Computed values

As measured, BaWO4 (I41/a) has a bulk modulus of 57 GPa. With HSE06+D3, we obtain for scheelite-type barium tungstate [I4₁/a] a B_0 of 65 GPa.
As measured, NaI (Fm-3m) has a bulk modulus of 16.1 GPa (295 K, average of room-temperature measurements in Landolt-Börnstein). Calculations on NaI [Fm-3m] with BLYP yield a B_0 of 13 GPa.
When CsH (Fm-3m) is measured, the bulk modulus is 8 GPa (NaCl structure). Calculations on NaCl-type cesium hydride with rVV10 yield a B_0 of 12 GPa.
In the lab, HoVO4 (I41/amd) shows a bulk modulus of 143 GPa (powder, high-pressure X-ray diffraction in argon). Calculations on zircon-type holmium orthovanadate with vdW-DF2 yield a B_0 of 128 GPa.
When HfB2O5 (P21/c) is measured, the bulk modulus is 223 GPa (single crystal, synchrotron single-crystal X-ray diffraction in a diamond anvil cell). Calculations on HfB2O5 [P21/c] with revTPSS yield a B_0 of 231 GPa.
In experiments on YbSe (Fm-3m), the bulk modulus is 61 GPa. With PBEsol, Reuss's bound at 300 K, on the crystal relaxed again in that, we obtain for rock-salt ytterbium monoselenide [Fm3̄m] a B_0 of 56 GPa.
As measured, Ga2O3 (C2/m) has a bulk modulus of 202 GPa (β). With RPA, we obtain for β-gallium oxide (r2SCAN-optimized structure) a B_0 of 191 GPa.
Measurements on Ta2AlC (P63/mmc) find a bulk modulus of 251 GPa (MAX phase). Calculations on Ta₂AlC MAX phase with r2SCAN yield a B_0 of 208 GPa.
With revTPSS, we obtain for monoclinic copper germanium sulfide a B_0 of 77 GPa.
With r²SCAN+rVV10, we obtain for thallium cadmium sulfate [P2₁3] a B_0 of 40 GPa.
Experiment gives CrOCl (Pmmn) a bulk modulus of 29 GPa (orthorhombic FeOCl-type layered ambient phase, single crystal, single-crystal x-ray diffraction in diamond anvil cell). With rVV10, we obtain for chromium(III) oxychloride [Pmmn] a B_0 of 49 GPa.
Calculations on CuSe3Br [Pmna] with r2SCAN yield a B_0 of 21 GPa.
Calculations on potassium lead chloride [P2₁/c] with BEEF-vdW yield a B_0 of 13 GPa.
Experiment gives CePO4 (P21/c) a bulk modulus of 121 GPa (polycrystal). With RPBE, Reuss's bound, as under hydrostatic pressure, we obtain for monoclinic cerium phosphate a B_0 of 79 GPa.
In experiments on KI (Fm-3m), the bulk modulus is 11.51 GPa (NaCl structure, ultrasonic). Calculations on rock-salt potassium iodide with r2SCAN yield a B_0 of 12 GPa.
With BLYP, we obtain for potassium tetracyanomercurate [Fd3̄m] a B_0 of 14 GPa.
In experiments on NiF2 (P42/mnm), the bulk modulus is 119 GPa. With vdW-DF3-opt2, we obtain for rutile nickel fluoride a B_0 of 119 GPa.
Experiment gives TmZn (Pm-3m) a bulk modulus of 70.7 GPa (300 K). With r²SCAN+rVV10, we obtain for CsCl-type TmZn a B_0 of 75 GPa.
Experimentally, CaCO3 (R-3c) has a bulk modulus of 73.3 GPa (calcite, single crystal, 298 K, adiabatic). Calculations on calcite CaCO3 [R-3c] with RPBE yield a B_0 of 64 GPa.
In the lab, As2Te3 (C2/m) shows a bulk modulus of 24 GPa (powder, high-pressure X-ray diffraction). Calculations on monoclinic arsenic telluride with LAK, Reuss's bound, as under hydrostatic pressure yield a B_0 of 16 GPa.
Calculations on bismuth zinc oxyborate [Pba2] with revPBE+D3 yield a B_0 of 102 GPa.
Experimentally, Os (P63/mmc) has a bulk modulus of 418 GPa (hcp). With PET-OMAD, Reuss's bound at 300 K, on a structure that the potential relaxed and DFT didn't, we obtain for hexagonal close-packed osmium a B_0 of 365 GPa.
Measurements on PbCrO4 (P21/c) find a bulk modulus of 57 GPa (powder, 295 K, X-ray diffraction in a diamond cell). With B3LYP, we obtain for monoclinic lead chromate a B_0 of 25 GPa.
When CaAl2 (Fd-3m) is measured, the bulk modulus is 47 GPa. With PBEsol, Reuss's bound at 300 K, on the crystal relaxed again in that, we obtain for C15 CaAl₂ a B_0 of 56 GPa.